DFT results

M05-2X run on BaZnS2O8 (P-3) finished: theoretical maximum gap around the Fermi energy = 10.70 eV, theoretical gap between the highest occupied and lowest unoccupied levels = 10.70 eV
BEEF-vdW run on zinc-blende gallium mononitride (F-43m), Zr(Ga), 1-in-16 replacement (remark: doubtful) finished: substitution energy = -0.24 eV
v2-sregTM run on intermetallic Ta2WMo (P4mm) finished: N(E) within ~0.2 eV of EF = 0.614 states/eV per atom, average Fermi velocity = 6.931 10⁵ m/s
rVV10 run on intermetallic InAg6Al (P4/mmm) finished: theoretical E_gap = 0.00 eV
r2SCAN run on (1 1 0)-oriented intermetallic W4Mo4Cr surface (Fmmm), thickness t = 8.0 Å finished: work function φ = 4.09 eV
r2SCAN run on K2TeI4 (I4/mmm), Se(I), 1-in-16 replacement finished: theoretical maximum gap around the Fermi energy = 1.052 eV, theoretical gap between the highest occupied and lowest unoccupied levels = 0.430 eV
r2SCAN+rVV10 run on cobalt nickel telluride CoNi2Te2 (Ibam), (0 1 0) surface, thickness t = 5.2 Å (remark: doubtful: it includes the strain energy of another functional's geometry) finished: surface energy γ = 0.61 J/m^2
r2SCAN run on Zr2VNi3 (R-3m) finished: N(E) within ~0.4 eV of EF = 1.159 states/eV per atom
HSE06 run on (0 1 0)-oriented intermetallic PtAuAg2 surface (C2/m), thickness t = 8.5 Å finished: theoretical E_gap = 0.00 eV
r2SCAN run on (10-11)-oriented lonsdaleite elemental silicon surface, H-passivated thin film, t = 4.4 Å finished: theoretical E_gap = 1.97 eV; vs measured: bulk Si (4-layer polytype, P63/mmc): band gap = 1.2 eV (optical transmission)
PBEsol run on Ca3Cu7MgZn (R3m) finished: formation energy = -0.11 eV/atom
HISS run on rubidium chromium tin selenide RbCrSnSe4 (Pm), neutral V(Se) (site 2 of 4), 28-atom host supercell finished: total spin moment ms of the cell = 12 μ_B, maximum local spin moment = 3.259 μ_B
r2SCAN run on In5GaAsSb5 (P3m1), Se(As), 1-in-4 replacement finished: substitution energy = -0.15 eV
r2SCAN run on K2MnCl4Br2 (I4/mmm), (101) surface, 11.3 Å film finished: ionization potential (IP) = 6.68 eV
PBEsol run on Cu2CdSiS4 (I-42m) finished: lowest Γ-point phonon frequency excluding acoustic modes (imaginary reported as negative) = 58.35 1/cm
PET-OMAD-S+D3(BJ) (machine-learned potential) run on Al2Te2BrI (Cm), P(Te) (site 1 of 2), 1-in-12 replacement finished: substitution energy = 0.79 eV